Computed values

At the DFT (r2SCAN) level, Be₃Tc (#194) shows a B0 of 172 GPa.
According to optB86b-vdW, Cu₂LuDyO₄ (#166) has an atomic volume of 15.0 A^3/atom.
According to DFT (r2SCAN), a neutral v_Ag center in In₂CuAgSe₄ (#82) has a change in total supercell magnetisation on introducing a vacancy of 0.00 Bohr magnetons.
According to r2SCANh, CuMg23Mo7ReN32 (Cm) has a calculated electronic band gap Eg with SOC included of 2.53 eV.
At the r2SCAN+U level, Ti₂Al₆La₂Li₆O₁₉ (#148) shows a net magnetic moment μ of 0.00 μB per atom.
At the DFT (r2SCAN) level, the (010) surface plane of TiHf₂N (#71) shows a work function of 3.41 eV.
According to hybrid DFT (HSE06), MgPt2Al2 (P-3m1) has a net magnetic moment μ of 0.00 μB per atom.
At the DFT-PBEsol level, Sc₉CsSe₁₂ (#157) shows a crystallographic density Dx of 4.34 g/cm3, an E_hull (compound itself excluded from the hull) of 44 meV/atom and a density of states at the Fermi level of 0.30 per eV per atom.
At the DFT (r2SCAN) level, cubic SnMg₂ shows a crystallographic density Dx of 3.60 g/cm3, an E_hull (compound itself excluded from the hull) of -65 meV/atom and a crystal binding energy relative to isolated atoms of 2.49 eV/atom. Measurements on it find a density of 3.57 g/cm³ (antifluorite).
At the r2SCAN+U level, the (100) surface plane of Ta₂Mn₂Cu₃O₁₂ (#201) shows an ionisation energy of 6.52 eV.
According to hybrid DFT (HSE06), CdSrB₂O₅ (#14) has a calculated bandgap of 4.80 eV.
At the DFT (r2SCAN) level, AlCo₄Fe₆Mn (#129) shows a net magnetic moment μ of 2.05 μB per atom.
According to DFT (r2SCAN), MoCa₃O₆ (#148) has a B0 of 117 GPa.
At the HSE06+D3 level, GaScO₃ (#148) shows an atomic volume of 10.4 A^3/atom.
At the DFT (r2SCAN) level, the (103) surface plane of PdSe (#131) shows a specific surface energy of 0.60 J/m².
At the DFT (r2SCAN) level, GaNa₃O₃ (#14) shows a crystallographic density Dx of 3.43 g/cm3, an E_hull (compound itself excluded from the hull) of 22 meV/atom and a crystal binding energy relative to isolated atoms of 3.88 eV/atom.
According to DFT (r2SCAN), Mg₂₄Y₅ (#217) has an atomic volume of 24.5 A^3/atom.
According to DFT (r2SCAN), the (20-1) surface plane of Nd₂SiO₅ (#15) has a specific surface energy of 0.96 J/m².
At the r2SCAN+rVV10 level, AuBaC₆ (#25) shows an atomic volume of 14.0 A^3/atom.
According to DFT (r2SCAN), the (01-12) surface plane of Al₅Cu₂Mn₉ (#166) has a specific surface energy of 1.54 J/m².
At the DFT (r2SCAN) level, RuNbB (#51) shows a crystallographic density Dx of 9.32 g/cm3, an E_hull (compound itself excluded from the hull) of 9 meV/atom, a crystal binding energy relative to isolated atoms of 6.93 eV/atom and a density of states at the Fermi level of 0.52 per eV per atom.
According to DFT (r2SCAN), ZnAc₂O₄ (#138) has a formation enthalpy of -3.02 eV/atom.
At the r2SCAN+U+rVV10 level, Cu₂Lu₂O₅ (#33) shows an atomic volume of 12.3 A^3/atom. Experimentally, it has a volume of 12.50 Å³/atom (diffraction).
According to DFT (r2SCAN), Re₃BC (#63) has a formation enthalpy of 0.13 eV/atom.